When 2H-MoTe₂ (-0.5% axial strain in the [0001] direction) is calculated with hybrid DFT (HSE06), the computed E_gap is 1.17 eV. Experiment gives unstrained MoTe2 (2H, P63/mmc) a band gap of 1.0 eV.
We ran DFT (r2SCAN) on IrPt (P4/mmm) and found that its computed E_gap is 0.00 eV.
We ran r2SCAN+D3(BJ) on Ba₂In₂O₅ (#121) and found that its total (electronic + ionic) dielectric constant is 15.6.
We ran SCAN on AlSiTe₃ (#162) (remark: doubtful: it includes the strain energy of another functional's geometry) and found that its E_form is -0.29 eV/atom.
When YSc₅AlN₇ (#160) (-3% axial strain in the [11̄00] direction) is calculated with hybrid DFT (HSE06), the cell volume per atom is 11.1 Å³ per atom.
We ran DFT (LDA) on Pb₂Zn₂STe₃ (#6) and found that its Debye temperature derived from elastic moduli is 184.8 K.
We ran hybrid DFT (HSE06) on La₄SnSeS₂ (#119) and found that its cell volume per atom is 28.6 Å³ per atom.
We ran TASK on KNaLiAlH₆ (#216) and found that its computed E_gap is 4.96 eV.
We ran optB88-vdW on TaNb2Mo2Rh (I4mm) (at 4 GPa) and found that its density of electronic states g(E) within roughly 0.4 eV on either side of the Fermi level is 0.699 states/eV per atom.
We ran hybrid DFT (HSE06) on TiHfSSe3 (P3m1) (at 1.5 GPa) (remark: doubtful) and found that its computed E_gap is 0.35 eV.
We ran DFT-PBEsol on Ca₂CuO₃ (#71) and found that its cell volume per atom is 12.3 Å³ per atom. As measured, it has a volume of 12.56 Å³/atom (diffraction).
We ran HSE12+SOC on CdHg₃S₃Te (#160) and found that its electron effective mass is 0.07 mₑ.
We ran PET-OMat-S (machine-learned potential) on NaAg4Cl5 (I4/mmm) and found that its cell volume per atom is 22.2 Å³ per atom.
We ran SCAN+rVV10 on Si2Te (Cmcm) and found that its density of electronic states g(E) within roughly 0.2 eV on either side of the Fermi level is 0.087 states/eV per atom.
We ran DFT-PBEsol on L12 Ni₃Sn (+1.5% (001) biaxial strain) (remark: without LO-TO splitting) and found that its maximum zone-center phonon frequency (no LO-TO splitting) is 260 1/cm.
When Pb₃SiGe₄ (#160) is calculated with DFT (r2SCAN) (remark: without LO-TO splitting), the maximum zone-center phonon frequency (no LO-TO splitting) is 408 1/cm.
We ran PET-MAD-S 1.6+D3(BJ) (machine-learned potential) on Ba₂AgN (#160) and found that its stiffness matrix element C11 is 32.32 GPa, its stiffness matrix element C12 is 42.18 GPa, its stiffness matrix element C13 is 25.28 GPa, its stiffness matrix element C33 is 89.04 GPa and its stiffness matrix element C44 is 13.39 GPa.
When ordered Mg₀.₅Zn₀.₅O (#160) (-0.5% (0001) biaxial strain) is calculated with rigid-ion Morse (force field), the cell volume per atom is 11.8 Å³ per atom.
When Sr₃PbO₄ (#38) is calculated with r2SCAN+rVV10, the E_form is -2.60 eV/atom.
We ran DD-r2SCANH on Rb₃AuBr₂ (#139) (in the unit cell of Rb₃AuI₂) and found that its computed E_gap is 5.01 eV.
We ran DFT-PBEsol on LiCuInAlTe4 (I-4) (+3% uniaxial strain along [110]) and found that its E_strain is 3.759 meV per atom and its applied uniaxial stress (σ > 0 for tension) is 1.349 GPa.
We ran DFT-PBEsol on KHS (#11) ((001) biaxial strain, ε∥ = +2.4%, ε⊥ = 0) and found that its E_strain is 3.056 meV per atom and its average in-plane normal stress (+ tensile, − compressive) is 0.847 GPa.
We ran MS2 on ordered ScSe₀.₅S₀.₅ (#160) and found that its density of electronic states g(E) within roughly 0.2 eV on either side of the Fermi level is 0.187 states/eV per atom and its average vF is 2.850 10⁵ m/s.
We ran hybrid DFT (HSE06) on LaPtSi₂ (#166) and found that its density of electronic states g(E) within roughly 0.2 eV on either side of the Fermi level is 0.273 states/eV per atom and its average vF is 7.195 10⁵ m/s.